According to r2SCAN meta-GGA, Mn3B4 (space group Immm) has a formation enthalpy of -0.39 eV atom⁻¹. Experimentally, Mn3B4 (Immm) has a formation enthalpy of -236.4 kJ/mol (orthorhombic, 298 K). According to PET-OMATPES (a learned potential that was trained on r2SCAN), at its own relaxed structure and not DFT's, smithsonite (ZnCO3) (space group R-3c) has a volume per atom of 9.3 Å³ per atom. Experiment gives it a volume of 9.39 Å³/atom (diffraction). At the r2SCAN0 level, rocksalt MgO shows a high-frequency dielectric constant of 2.84. Experimentally, it has an electronic permittivity of 2.94 (rocksalt). At the BLYP level, Ni2Mo3O8 (space group P6_3mc) shows an a-axis lattice constant of 5.848 Å and a c of 10.060 Å. Experimentally, it has a = 5.757, c = 9.88 Å (300 K, powder diffraction). At the optB86b-vdW level, zincblende InP shows a speed of sound for longitudinal waves of 4.71 km/s, a shear sound velocity of 2.56 km/s and a Debye temperature (Θ_D) of 284 K. When it is measured, the longitudinal speed of sound is 5.13 km/s, the transverse speed of sound is 3.1 km/s (zincblende, 300 K) and the Debye temperature is 321 K (zincblende, 300 K). According to revPBE, Sr2CdGe2OS6 (space group P-421m) has a formation enthalpy of -1.18 eV atom⁻¹. At the r2SCAN+D3 level, stannite Cu2ZnGeSe4 (space group I-42m) shows an a-axis lattice constant of 5.545 Å and a c of 11.129 Å. Measurements on it find a = 5.606 Å (reported as stannite, Cu/Zn disorder likely, X-ray diffraction). At the BLYP level, NaB3O5 (space group P21/c) shows a volume per atom of 11.9 Å³ per atom. In the lab, NaB3O5 (P21/c) shows a volume of 11.12 Å³/atom (diffraction). At the rev-vdW-DF2 level, cubic Laves phase HfV2 shows a V spin moment of 0.00 μ_B. According to BLYP, hexagonal NbB2 has an a-axis lattice constant of 3.114 Å and a c of 3.425 Å. When it is measured, a = 3.11, c = 3.27 Å (C32 (AlB2 type)). According to LC-ωPBE, Zn3As2 (space group P4_2/nmc) (geometry: r2SCAN) has a calculated minimum vertical gap between the valence and conduction bands of 4.60 eV. In the lab, Zn3As2 (I41/acd) shows a band gap of 1.0 eV. At the r2SCAN-L level, Ti3GeC2 MAX phase (remark: the same as without the splitting, since it is a metal in r²SCAN-L) shows a maximum Gamma-point phonon wavenumber with the LO-TO correction of 664 cm^-1.